With DFT (r2SCAN), we obtain for the Zn₄VTi (110) surface (space group P4/mmm) (5.8 Å thick film) (remark: doubtful: the cells may be in different spin or electronic states, so their differences needn't come from the stated change) a work function φ of 4.23 eV.
Calculations on a neutral Hf vacancy in a sheet of PtHfSe₂Te₂ (36 atoms/cell) with HSE03 (remark: doubtful: this k-mesh is coarse for a metal) yield a work function φ of 5.37 eV.
Calculations on the TaZrC₂ (101) surface (space group P4/nmm) (9.1 Å thick film) with HISS (remark: doubtful) yield a work function φ of 4.02 eV.
With DFT-PBEsol, we obtain for the PtRh₂Ru (110) surface (space group P4mm) (3.8 Å thick film) a work function φ of 5.44 eV.
With DFT (r2SCAN), we obtain for the Bi₄Sc₅Se (001) surface (space group I4/mmm) (14.6 Å thick film) a work function φ of 3.91 eV.
With hybrid DFT (HSE06), we obtain for the PdPt₂Ge₄ (101̄1) surface (space group R3̄m) (10.2 Å thick film) a work function φ of 4.73 eV.
Calculations on the NiPdCo₂ (112̄0) surface (space group P6̄m2) (6.4 Å thick film) with DFT-PBEsol yield a work function φ of 4.62 eV.
With DFT (LDA), we obtain for the (100) face of zirconium monosulfide (ZrS) (space group P4/nmm) (12.5 Å thick film) a work function φ of 3.19 eV.
Calculations on the Sc₂PBi (112̄0) surface (space group R3m) (5.6 Å thick film) with DFT (LDA) yield a work function φ of 4.20 eV.
Calculations on the Pd₄Nb (100) surface (space group I4/m) (6.2 Å thick film) with DFT-PBEsol yield a work function φ of 4.61 eV.
Calculations on a thin (101̄0)-oriented layer of Pd₃Ta (~14 Å thick ({10-10} of the parent hexagonal lattice), outermost Pd replaced by Pt) with DFT-PBEsol yield a work function φ of 5.19 eV.
With HISS, we obtain for the Sn₄CuAuCo₂ (101̄0) surface (space group P3̄m1) (10.5 Å thick film) a work function φ of 4.50 eV.
Calculations on the Mn₅V₄Nb (101) surface (space group P4/mmm) (11.3 Å thick film) with r²SCAN+rVV10 yield a work function φ of 4.03 eV.
With DFT-PBEsol, we obtain for the ZnCaGe (112̄0) surface (space group P6₃/mmc) (4.2 Å thick film) a work function φ of 3.33 eV.
With DFT (r2SCAN), we obtain for the Au₄Nb (100) surface (space group I4/m) (9.6 Å thick film) a work function φ of 5.00 eV.
With DFT (r2SCAN), we obtain for substitutional Pb on the Ag site in a sheet of silver tetrachloroaurate (AgAuCl₄) (site fraction 1/6) a work function φ of 5.95 eV.
With DFT (r2SCAN), we obtain for the AlGaTa₄C₂ (112̄0) surface (space group P6̄m2) (4.6 Å thick film) a work function φ of 3.80 eV.
Experiment gives Pd2Si (P-62m) a work function of 5.1 eV (approximate mid-value of reported values). With DFT (r2SCAN), we obtain for the (110) face of palladium silicide (Pd₂Si) (space group Fm3̄m) (12.0 Å thick film) a work function φ of 4.82 eV.
With HSEsol, we obtain for the Mo₃WNbTa (100) surface (space group P2₁/m) (13.5 Å thick film) a work function φ of 4.66 eV.
With hybrid DFT (HSE06), we obtain for the Ti₄SiC₂Sb (112̄0) surface (space group P6̄m2) (6.2 Å thick film) a work function φ of 3.45 eV.
Calculations on the (110) surface of Zr5Ti4Ir4 (space group I4/m) (7.5 Å film) with HSE12 yield a work function φ of 3.31 eV.
With DFT (r2SCAN), we obtain for a free-standing 2D crystal of TcNa₂I₆ (space group R3̄) (3 layers thick) a work function φ of 6.03 eV.
With hybrid DFT (HSE06), we obtain for the IrWHf₂O₈ (010) surface (space group Cmm2) (10.2 Å thick film) a work function φ of 4.40 eV.
Measurements on IrSi (Pnma) find a work function of 5.08 eV (photoemission in UHV). Calculations on the MnP-type iridium monosilicide (110) surface (space group Pnma) (8.4 Å thick film) with DFT (LDA) yield a work function φ of 4.93 eV.
Calculations on the NbHf₂CN₂ (110) surface (space group I4mm) (11.2 Å thick film) with r²SCAN+D3(BJ)-ATM+SOC yield a work function φ of 2.75 eV.
Calculations on a sheet of MoReS4 (space group C2/m) (1 layer) with r²SCAN+D3(BJ) yield a work function φ of 5.95 eV.
Calculations on the GaIrSc (101̄0) surface (space group P6̄2m) (12.1 Å thick film) with r²SCAN+SOC yield a work function φ of 3.54 eV.
With DFT (r2SCAN), we obtain for a thin (0001)-oriented layer of Co₂Ir₂Ru (roughly 10 angstroms thick, using the ordered phase's crystallographic axes, outermost iridium atoms replaced by copper) (remark: doubtful) a work function φ of 4.44 eV.
Calculations on a neutral Sn vacancy in a sheet of SnZnTe2 (36-atom cell) with HISS (remark: doubtful) yield a work function φ of 6.35 eV.
Calculations on the Pd₃NbMg₂ (110) surface (space group P4/mmm) (6.2 Å thick film) with DFT-PBEsol yield a work function φ of 4.13 eV.
With rMS-RPBEl, we obtain for the (110) surface of Ti2Mo2Ru (space group I4/mmm) (4.4 Å film) a work function φ of 4.25 eV.
With DFT (r2SCAN), we obtain for substitutional Ta on the Ti site in a sheet of titanium disulfide (TiS₂) (x_Ta = 11.1%) a work function φ of 5.65 eV.